PdSe2Br6 (P-1), at 4 GPa
functional: evGW@r²SCAN
calculated smallest direct gap: 2.071 eV

3R-tungsten disulphide, +1% strain along the [11-20] axis, no transverse cell relaxation
functional: r²SCAN0
calculated smallest direct gap: 3.015 eV
experiment: unstrained WS2 (3R, R3m): smallest direct gap = 2.06 eV (77 K, A exciton transition energy, exciton binding not added)

LiInP (P-3m1)
functional: hybrid DFT (HSE06)
calculated smallest direct gap: 1.287 eV

ordered InSbS1.5Se1.5 (R3m)
functional: HSE06+D3(BJ)
calculated smallest direct gap: 1.349 eV

BeCd3S2Se2 (R3m)
functional: DD-r²SCANH
calculated smallest direct gap: 2.313 eV

XeF2 (xenon difluoride) (I4/mmm), under 4 GPa
functional: rVV10
calculated smallest direct gap: 1.856 eV

Be2Hg2STe3 (Pmm2), -3% biaxial strain in the (001) plane, other dimensions held
functional: hybrid DFT (HSE06)
calculated smallest direct gap: 1.010 eV
energy relative to the unstrained structure: 18.38 meV/atom
direction-averaged in-plane stress σip (positive for tension): -4.030 GPa

RbNaMgCl4 (I4mm)
functional: rSCAN
calculated smallest direct gap: 5.515 eV

Mg5ZnS2Te4 (P3m1)
functional: AM05
calculated smallest direct gap: 1.763 eV

orthorhombic tridymite (SiO2) (C2221), +0.5% biaxial strain in the (001) plane
functional: DD-RSH-CAM
calculated smallest direct gap: 11.00 eV
experiment: unstrained SiO2 (P42/mnm): optical gap = 8.75 eV (single crystal, 290 K, optical absorption threshold)

Sr4PbTe5 (I4/mmm)
functional: sX-LDA
calculated smallest direct gap: 1.655 eV

TiTeHI (R3m), in the TiSeHI lattice
functional: PBE0
calculated smallest direct gap: 2.810 eV

LiY2AuO2Te2 (P-4m2), uniaxial strain ε = +1.6% along [100]
functional: GW (G0W0@HSE06)
calculated smallest direct gap: 2.303 eV

LaLuS3 (Pnma)
functional: r²SCAN+D3(BJ)-ATM
calculated smallest direct gap: 2.611 eV

SrIn2O4 (strontium indate) (Pnma), (001) plane strained biaxially by -0.8%
functional: hybrid DFT (HSE06)
calculated smallest direct gap: 3.609 eV
experiment: SrIn2O4 (Pnma): optical gap = 3.8 eV (from a Tauc plot, at an unstated temperature, by diffuse reflectance, on a powder)

ordered SiZr0.5Ti0.5O4 (Cmm2)
functional: DFT (PBEsol)
calculated smallest direct gap: 1.847 eV

ordered Cd0.25Hg0.25Zn0.5Te (Cm), uniaxial strain ε = -1% along [100]
functional: hybrid DFT (HSE06)
calculated smallest direct gap: 1.256 eV
energy relative to the unstrained structure: 0.625 meV/atom
uniaxial stress σ (positive in tension): -0.623 GPa

YAlO3 (yttrium orthoaluminate) (Pnma), (001) plane strained biaxially by -0.8%
functional: LAK
calculated smallest direct gap: 6.362 eV

CaZr2SeO8 (Cmmm), in the CaZr2TeO8 lattice
functional: hybrid DFT (HSE06)
calculated smallest direct gap: 3.143 eV

Zn6S3Se2Te (P3m1), (0001) plane strained biaxially by -0.75%
functional: hybrid DFT (HSE06)
calculated smallest direct gap: 1.195 eV
energy relative to the unstrained structure: 1.040 meV/atom
direction-averaged in-plane stress σip (positive for tension): -1.000 GPa

ZnS (zinc sulphide) (P3m1), [0001]–[1-100] shear strain: +3.6%
functional: LC-ωPBE
calculated smallest direct gap: 8.334 eV
experiment: unstrained ZnS (zinc blende, F-43m): band gap = 3.68 eV (direct, bulk)

ordered ZrPtGe0.5Si0.5 (R3m)
functional: DFT (r2SCAN)
calculated smallest direct gap: 1.802 eV

ordered Si0.5Ge0.5 (Fmmm), under 1 GPa
functional: MS2
calculated smallest direct gap: 0.569 eV

Ba3Sc4O9 (R-3), (11-20) plane strained biaxially by +4.5%
functional: DFT (PBEsol)
calculated smallest direct gap: 3.309 eV

Mg3CdHg2S6 (C2/m)
functional: hybrid DFT (HSE06)
calculated smallest direct gap: 2.783 eV

MgZnSe2 (P-4m2)
functional: mTASK
calculated smallest direct gap: 3.862 eV

ordered Sn0.5Ge0.5O2 (Cmmm), (001) plane strained biaxially by +3%
functional: AM05
remark: doubtful: the gap is so narrow that the bands may be crossed or inverted
calculated smallest direct gap: 0.115 eV

SrTiO3 (STO) (R-3), (10-10) plane strained biaxially by +1.5%
functional: vdW-DF-cx
calculated smallest direct gap: 3.674 eV
experiment: unstrained SrTiO3 (cubic perovskite): smallest direct gap = 3.75 eV (Γ-Γ)

ordered Hf0.25Ti0.75O2 (Pm)
functional: DFT (LDA)
calculated smallest direct gap: 3.144 eV

B3N2P (I-4m2), +4.5% strain along the [100] axis, no transverse cell relaxation
functional: AM05
calculated smallest direct gap: 1.168 eV

YCuSnSe2S (Cc)
functional: hybrid DFT (HSE06)
calculated smallest direct gap: 2.276 eV

PbO2 (lead(IV) oxide) (I4/m), uniaxial strain ε = -4.5% along [110]
functional: hybrid DFT (HSE06)
calculated smallest direct gap: 1.674 eV
energy relative to the unstrained structure: 5.298 meV/atom
uniaxial stress σ (positive in tension): -1.923 GPa